monoclinic VSiO₃ (C2/c) was studied in PBEsol (remark: not the ground state), where its largest spin moment on one atom equals 2.356 μB.
Y on the Ag site in CuAl2-type AgIn₂ (dopant: Y, 12.5%) was studied in HSE06, where its density of states within about 0.4 eV of the Fermi level equals 0.357 states/eV per atom.
Within LDA, a cubic K₂NaCrF₆(110) slab (Fm3̄m) (thickness t = 5.8 Å) is found to have an electron affinity of 2.62 eV.
Within PET-OMAD-S (machine-learned potential), a hexagonal Y₂RhGa₃(101̄0) slab (P6₃/mmc) (thickness t = 14.2 Å) is found to have a surface energy of 1.11 J/m2.
The (110) surface of Y5GaAl4 (P4/mmm) (10.1 Å film) was studied in PBEsol, where its density of states within about 0.2 eV of the Fermi level equals 0.600 states/eV per atom.
an orthorhombic Cu₂O(100) slab (Cmcm) (thickness t = 7.4 Å) was studied in rVV10, where its electron affinity equals 4.52 eV. Experiment gives Cu2O (cuprite, Pn-3m) an electron affinity of 3.1 eV (300 K, approximate value).
tetragonal Mg₂Si (P4/nmm) was studied in PBEsol, where its formation energy equals -0.08 eV/atom. Experiment gives Mg2Si (Fm-3m) a formation enthalpy of -67 kJ/mol.
The (110) surface of ZrCd (P4/nmm) (8.7 Å film) was studied in PBEsol, where its density of states within about 0.2 eV of the Fermi level equals 0.854 states/eV per atom.
Within MS0, a (001) film of Sr₃Rh₄Zn₂ (thickness: approx. 8 Å, indexing: ordered cell, substitution: Pt for outermost Rh) is found to have a theoretical band gap of 0.00 eV.
a monoclinic V₂Mo₂C₃(001) slab (C2/m) (thickness t = 15.2 Å) was studied in PBEsol, where its surface energy equals 2.66 J/m2.
Within HSE06, an orthorhombic Mg₂ZnO₃(010) slab (Ama2) (thickness t = 11.9 Å) is found to have a mean distance to the nearest neighbour of 1.911 Å, a distance between the film's outermost nuclei of 9.839 Å and a shortest distance between two atoms of 1.783 Å.
Li on the Ag site in tetragonal AgAl₄ (I4/mmm) (site fraction 1/5) was studied in PET-OMAD-S (machine-learned potential), where its substitution energy equals -0.36 eV.
Within HSE06, NbMo3N4 (P3m1) is found to have a formation energy of -0.57 eV/atom.
Dy on the Y site in hexagonal YPt₂Ni₃ (P6/mmm) (site fraction 1/6) was studied in PBEsol, where its substitution energy equals 0.23 eV.
an orthorhombic AuSn(001) slab (Pnma) (thickness t = 8.3 Å) was studied in HSEsol (remark: doubtful: it includes the strain energy of another functional's geometry), where its surface energy equals 0.66 J/m2.
a monazite-type PbSeO₄(001) slab (thickness t = 10.5 Å) was studied in HSE06, where its electron affinity equals 3.40 eV.